LiHo3Ge2O8F2 (C2/c): theory against experiment

Volume
- calculated, r2SCAN meta-GGA: 12.11 Å³/atom
- calculated, HSE06 hybrid DFT: 12.19 Å³/atom
- experiment: 12.19 Å³/atom (diffraction)